{"compound": "rhombohedral bismuth triselenide", "space_group": "#166", "method": "rev-vdW-DF2", "E_f [eV/atom]": -0.38, "lab value": "formation enthalpy = -139.6 kJ/mol (powder, 298 K, EMF of concentration cells)"}
{"compound": "sodium lithium tantalum oxide NaLi2TaO4", "space_group": "#31", "method": "DFT-HSE06", "calculated band-gap energy [eV]": 6.33}
{"compound": "intermetallic Sc3Ni2In4", "space_group": "#174", "method": "DFT-r2SCAN", "E_f [eV/atom]": -0.54}
{"compound": "cesium copper nickel sulfide Cs4CuNiS4", "space_group": "#23", "method": "DFT-r2SCAN", "E_f [eV/atom]": -0.97}
{"compound": "sodium ruthenium tungsten oxide NaRuWO6", "space_group": "#4", "method": "r2SCAN+U", "atomic volume [Å³ per atom]": 11.8}
{"compound": "bismuth copper cobalt oxide Bi4CuCoO8", "space_group": "#81", "method": "DFT-r2SCAN", "atomic volume [Å³ per atom]": 15.4}
{"compound": "hafnium niobium telluride Hf3NbTe2", "space_group": "#99", "method": "r2SCAN+D4, harmonic", "r2SCAN frequency of the lowest optical mode at Γ (negative values denote imaginary frequencies) [cm^-1]": 41, "max. phonon frequency at q = 0 (r2SCAN, without NAC) [cm^-1]": 187, "r2SCAN frequency of the softest cell-doubling mode (imaginary shown as negative) [cm^-1]": -56, "r2SCAN most negative phonon frequency (0 if no imaginary modes) [cm^-1]": -56, "highest phonon frequency calculated with r2SCAN [cm^-1]": 187}
{"compound": "VMnNi6", "space_group": "P4/mmm", "method": "r2SCAN+rVV10", "mass density [g/cm³]": 8.72, "energy of cohesion [eV/atom]": 4.93, "total DOS at the Fermi energy [per eV per atom]": 0.671}
{"compound": "C6CoCs2CuN6", "space_group": "#225", "system": "nonmagnetic calculation", "method": "r2SCAN+rVV10", "bulk modulus B0 [GPa]": 50}
{"compound": "nickel orthotitanate", "space_group": "#65", "method": "DFT-r2SCAN", "maximum altermagnetic splitting ΔE_max [eV]": 0.30, "avg. altermagnetic splitting ΔE_avg [eV]": 0.051, "E(lowest non-altermagnetic order) − E(lowest altermagnetic order) [meV per magnetic atom]": 0.0}
{"compound": "potassium zinc nickel selenide K2ZnNi3Se4", "space_group": "#5", "method": "r2SCAN+rVV10", "net spin moment [μ_B/atom]": 0.00}
{"compound": "intermetallic Fe3Rh", "space_group": "#166", "method": "DFT-r2SCAN", "mass density [g/cm³]": 8.85, "decomposition energy (negative if stable) [meV/atom]": 69, "energy of cohesion [eV/atom]": 4.96, "total DOS at the Fermi energy [per eV per atom]": 0.37}
{"compound": "I2N2NbY", "space_group": "#12", "method": "r2SCAN+D4", "energy of exfoliation [meV Å⁻²]": 10.5}
{"compound": "intermetallic SrAu2", "space_group": "#227", "method": "DFT-r2SCAN", "E_f [eV/atom]": -0.62}
{"compound": "barium iron nitride BaFe2N3", "space_group": "#36", "method": "DFT-r2SCAN", "atomic volume [Å³ per atom]": 13.7}
{"compound": "intermetallic EuPt2In", "space_group": "#63", "method": "DFT-PBE", "E_f [eV/atom]": -0.74}